A neutral Ta-site vacancy (V(Ta)) in KTaO3 in P4/mmm, no. 123 (30-atom simulation cell, -1% equibiaxial strain parallel to (001)) was studied in DFT-r2SCAN, where its net spin moment of the cell equals 5 μB and its largest spin moment on one atom equals 0.696 μB.
An isolated sheet of SiS2 in P21/c, no. 14 (2L) was studied in PBE+D3(BJ), where its cleavage energy equals 0.3 J/m².
Within DFT-PBEsol, Sr2FeH6 in Fm-3m, no. 225 is found to have a calculated band gap of 1.2 eV.
Within DFT-r2SCAN, the (010) surface of Ru4CoNiAl6 in Cmmm (6.2 Å film) (remark: doubtful) is found to have a work function of 4.8 eV.
Within PBE+D3, an isolated sheet of orthorhombic AgF2 (1 layer thick) is found to have a work function of 7.4 eV.
ZrTiSi2 in Pmn21 was studied in DFT-PBEsol, where its density of states within about 0.4 eV of the Fermi level equals 0.385 states/eV per atom.
A Cu-for-Ni substitution (Cu(Ni)) in Co3Ni2Si10 in P-1, no. 2 (1 out of 4) was studied in DFT-PBEsol, where its density of states within about 0.4 eV of the Fermi level equals 0.208 states/eV per atom.
NiO2 (110) in I4/m, no. 87 (13.3 Å thick layer) was studied in DFT-PBEsol, where its work function equals 7.5 eV.
Within DFT-PBEsol, Hf2VRh (110) in P4/mmm, no. 123 (4.5 Å thick layer) is found to have a density of states within about 0.2 eV of the Fermi level of 1.154 states/eV per atom.
NaSb in P21/c was studied in PET-MAD-S 1.6+D3(BJ) (machine-learned potential), where its volume equals 28 Å³ per atom. Experimentally, NaSb (P21/c) has a volume of 29.80 Å³/atom (diffraction).
TaWCo6 in P4/mmm, no. 123 was studied in MACE-MPA-0 (machine-learned potential), where its volume equals 12 Å³ per atom.
An isolated sheet of 3R-MoSSe (2L) was studied in PBE+D3(BJ) (remark: doubtful), where its ionization potential equals 5.8 eV.
Within DFT-PBEsol, TaVC (11-20) in P3m1, no. 156 (6.0 Å thick layer) is found to have a mean distance to the nearest neighbour of 2.015 Å, a distance between the film's outermost nuclei of 4.478 Å and a shortest distance between two atoms of 1.928 Å.
Within PBE+D3(BJ), an isolated sheet of 6H-CdI2 in P-3m1, no. 164 (4L) is found to have a cleavage energy of 0.2 J/m².
NaGaTe2 (101) in I4/mcm, no. 140 (7.8 Å thick layer) was studied in HSE06@PBE, where its calculated band gap equals 1.7 eV.
Within PBE+D3(BJ), Sn5ZnO6 in Pm, no. 6 is found to have a static dielectric constant of 17.
A neutral C-site vacancy (V(C)) in Hf2ZrCN2 in P-3m1, no. 164 (supercell size: 24 atoms, reference: pure elements) was studied in DFT-r2SCAN, where its formation energy equals 2.4 eV.
Within PET-OMat-S+D3(BJ) (machine-learned potential), an isolated sheet of rhombohedral WS2 (2L) is found to have a cleavage energy of 0.5 J/m².
MoB4 (110) in Immm, no. 71 (7.6 Å thick layer) was studied in DFT-PBE, where its work function equals 5.0 eV.
Within DFT-PBEsol, the (11-20) surface of Ti2CO in R-3m (4.5 Å film) is found to have a density of states within about 0.2 eV of the Fermi level of 0.480 states/eV per atom.
Within DFT (LDA), a neutral Mo-site vacancy (V(Mo)) in MoB2 in P63/mmc, no. 194 (48-site supercell) is found to have a density of states within about 0.4 eV of the Fermi level of 0.283 states/eV per atom.
phi-AgIn2 (101) in I4/mcm, no. 140 (6.7 Å thick layer) was studied in DFT-PBE, where its work function equals 4.0 eV.
A Sb-for-Sn substitution (Sb(Sn)) in L12 LaSn3 (1 out of 24) was studied in AM05, where its density of states within about 0.4 eV of the Fermi level equals 0.572 states/eV per atom.
Within DFT-PBE, Hf2CrN3 (10-10) in P-3m1, no. 164 (5.5 Å thick layer) is found to have a work function of 3.5 eV.